Computed values

HfNbTa2Ge2 [Cmcm]; optB88-vdW; volume: 18.1 Å³/atom
GeClBr [C2/m], at 4 GPa; r2SCAN+rVV10; volume: 24.4 Å³/atom
tetragonal AlN (aluminum nitride) [No. 136]; SCAN; volume: 10.8 Å³/atom; vs experimental value: AlN (P63mc): volume 10.43 Å³/atom (diffraction)
cubic Cu2YMg [No. 225]; TM; volume: 17.7 Å³/atom
orthorhombic CuBa2O3 [No. 71], +0.5% axial strain in the [001] direction; HSE; volume: 17.0 Å³/atom
monoclinic Pt3Ti2ZrGeSi2 [No. 8]; GGA-PBEsol; volume: 17.5 Å³/atom
Cu2ZnSiS4 [Pmn21], +0.75% uniaxial strain along [001]; r²SCAN; volume: 18.0 Å³/atom; vs experimental value: unstrained Cu2ZnSiS4 (Pmn21): volume 18.26 Å³/atom (296 K, diffraction)
Ga2Al3As5 [Cm]; SevenNet-0 (machine-learned potential); volume: 23.6 Å³/atom
trigonal Sn2BaTe3 [No. 164]; MS-B86bl; volume: 36.3 Å³/atom
monoclinic SrGeNb2O8 [No. 12], biaxially strained by -1% in the (001) plane; HSE; volume: 15.1 Å³/atom
orthorhombic Sn2GeSi [No. 25], biaxially strained by +0.75% in the (001) plane; AM05; volume: 28.2 Å³/atom
monoclinic AuAs3O8 [No. 12]; GGA-PBEsol (remark: doubtful: two programs disagree under PBEsol); volume: 14.6 Å³/atom
rhombohedral ZnMg4Te5 [No. 160]; GGA-PBEsol; volume: 32.2 Å³/atom
tetragonal Ga2In2Ba [No. 139], biaxially strained by +1.2% in the (110) plane; OFR2; volume: 25.5 Å³/atom
tetragonal RuIrSr4 [No. 123]; HSE; volume: 31.6 Å³/atom
tetragonal Mg2AsCl [No. 123]; WC; volume: 20.2 Å³/atom